First-principles data

Nb5V3Au4 [P1] by r2SCAN+D3(BJ)-ATM+SOC → density of states within about 0.4 eV of the Fermi energy 0.897 states/eV per atom
cubic Hf3N4 [#220], ε_[110] = -1.5%, uniaxial by DFT-r2SCAN (remark: without LO-TO splitting) → highest phonon wavenumber at q = 0 (without LO–TO splitting) 707 cm^-1
tetragonal BeCu2SnSe4 [#82] by DFT-PBEsol → modulus of rigidity (Hill average) 29.98 GPa, E_Hill 78.69 GPa, elastic constant C11 95.95 GPa, elastic constant C12 57.59 GPa, elastic constant C13 56.82 GPa, elastic constant C33 94.67 GPa
PbSbO2Br [P21/m] by DFT-r2SCAN → frequency of the highest optical mode at Γ in the computed cell 578.3 cm^-1
orthorhombic Ga5As3Se3 [#25] by DFT-PBEsol (remark: without LO-TO splitting) → highest phonon wavenumber at q = 0 (without LO–TO splitting) 279 cm^-1
tetragonal Al2S2Se [#109] by DFT-PBEsol → atomic volume 24 Å³ per atom
trigonal MgCd2S3 [#164] by N12-SX → computed energy gap 1.9 eV
Pt2AuCu3 [P4/mmm] by optPBE-vdW (remark: doubtful: the average over energy may be far from the value at the Fermi level itself, and can even change the other way) → density of states within about 0.2 eV of the Fermi energy 0.356 states/eV per atom
A-type Lu2O3 [P-3m1] by SOGGA11 → atomic volume 13 Å³ per atom; vs experiment: Lu2O3 (I213): volume 13.94 Å³/atom (diffraction)
hexagonal Ta4AuC2P [#187] by DFT-r2SCAN → heat of formation -0.7 eV atom⁻¹
trigonal NiPd2In3 [#164] by DFT-PBEsol (remark: without LO-TO splitting) → highest phonon wavenumber at q = 0 (without LO–TO splitting) 169 cm^-1
orthorhombic LaRhIn2 [#63] by HISS (remark: without LO-TO splitting) → highest phonon wavenumber at q = 0 (without LO–TO splitting) 164 cm^-1